Simulation summary

Experimentally, unstrained URhGa5 (HoGa5Co type, P4/mmm) has a = 4.299, c = 6.8 Å. DFT (r2SCAN) predicts that URhGa5 (P4/mmm, No. 123) (+0.8% axial strain in the [100] direction) has a c-axis lattice parameter of 6.701 angstrom, a crystal density of 9.230 g/cm^3, an average nearest-neighbor distance ⟨dNN⟩ of 2.650 angstrom, a minimum first-shell distance around U of 2.934 angstrom, a longest U bond length in the first coordination shell of 3.350 angstrom and an average lateral strain of -0.160 %. DFT (r2SCAN) predicts that V6Ga2C (I4/mmm, No. 139) ((100) plane strained biaxially by +1.5%) has a c-axis lattice parameter of 7.046 angstrom, a crystal density of 6.588 g/cm^3, an average nearest-neighbor distance ⟨dNN⟩ of 2.161 angstrom, a minimum first-shell distance around C of 1.984 angstrom and a longest C bond length in the first coordination shell of 2.037 angstrom. DFT (r2SCAN) predicts that ordered Ba0.5Sr0.5MgSi (P4mm, No. 99) (-2.4% axial strain in the [100] direction) has a c-axis lattice parameter of 7.806 angstrom, a crystal density of 3.407 g/cm^3, an average nearest-neighbor distance ⟨dNN⟩ of 2.966 angstrom, a minimum first-shell distance around Si of 2.756 angstrom, a longest Si bond length in the first coordination shell of 2.830 angstrom and an average lateral strain of 0.556 %. In the lab, unstrained SmScSi (I4/mmm) shows a = 4.255, c = 15.56 Å (diffraction). DFT-PBEsol predicts that SmScSi (I4/mmm, No. 139) ((100) plane strained biaxially by +1.2%) has a c-axis lattice parameter of 15.86 angstrom, a crystal density of 5.187 g/cm^3, an average nearest-neighbor distance ⟨dNN⟩ of 2.943 angstrom, a minimum first-shell distance around Sm of 3.136 angstrom, a longest Sm bond length in the first coordination shell of 3.789 angstrom and a strain perpendicular to the (100) plane of -0.918 %. DFT-PBEsol gives Hg5ZnS2Te4 (P3m1, No. 156) (remark: doubtful) a c-axis lattice parameter of 21.61 angstrom. hybrid DFT (HSE06) predicts that BaLa2Nb2O9 (I4/mmm, No. 139) (+0.5% axial strain in the [100] direction) has a c-axis lattice parameter of 25.03 angstrom, a crystal density of 6.241 g/cm^3, an average nearest-neighbor distance ⟨dNN⟩ of 2.116 angstrom, a minimum first-shell distance around O of 1.823 angstrom, a longest O bond length in the first coordination shell of 2.348 angstrom and an average lateral strain of -0.151 %. r2SCAN+D3(BJ) predicts that ZrS2O6 (P-3m1, No. 164) (remark: doubtful: two programs disagree under rev-vdW-DF2) has a c-axis lattice parameter of 5.320 angstrom. In experiments on unstrained Ti5Te4 (Ti5Te4 type, I4/m), a = 10.16, c = 3.77 Å. DFT (r2SCAN) predicts that Ti5Te4 (I4/m) (+0.8% biaxial strain in the (100) plane) has a c-axis lattice parameter of 3.787 angstrom, a crystal density of 6.329 g/cm^3, an average nearest-neighbor distance ⟨dNN⟩ of 2.802 angstrom, a minimum first-shell distance around Ti of 2.787 angstrom, a longest Ti bond length in the first coordination shell of 2.970 angstrom and a strain perpendicular to the (100) plane of -0.878 %. DFT (r2SCAN) gives Ba2PtO2F2 (I4/mmm, No. 139) (remark: doubtful) a c-axis lattice parameter of 14.15 angstrom. Experiment gives CO2 (solid, Pa-3) a density of 1.56 g/cm³ (solid). HSE06+D3 predicts that CO2-III (Cmce, No. 64) has a c-axis lattice parameter of 6.561 angstrom, a crystal density of 1.605 g/cm^3, an average nearest-neighbor distance ⟨dNN⟩ of 1.162 angstrom, a minimum first-shell distance around O of 1.162 angstrom and a longest O bond length in the first coordination shell of 1.162 angstrom. DFT (r2SCAN) predicts that ordered Hf0.5Zr0.5B2 (P6/mmm, No. 191) ((10-10) plane strained biaxially by -3%) has a c-axis lattice parameter of 6.822 angstrom, a crystal density of 9.039 g/cm^3, an average nearest-neighbor distance ⟨dNN⟩ of 2.009 angstrom, a minimum first-shell distance around B of 1.779 angstrom, a longest B bond length in the first coordination shell of 1.847 angstrom and a strain perpendicular to the (10-10) plane of 1.014 %. DFT (r2SCAN) predicts that Au5AgSb (P4/mmm, No. 123) ((100) plane strained biaxially by -1.5%) has a c-axis lattice parameter of 8.130 angstrom, a crystal density of 14.71 g/cm^3, an average nearest-neighbor distance ⟨dNN⟩ of 2.864 angstrom, a minimum first-shell distance around Sb of 2.841 angstrom, a longest Sb bond length in the first coordination shell of 2.871 angstrom and a strain perpendicular to the (100) plane of 2.395 %.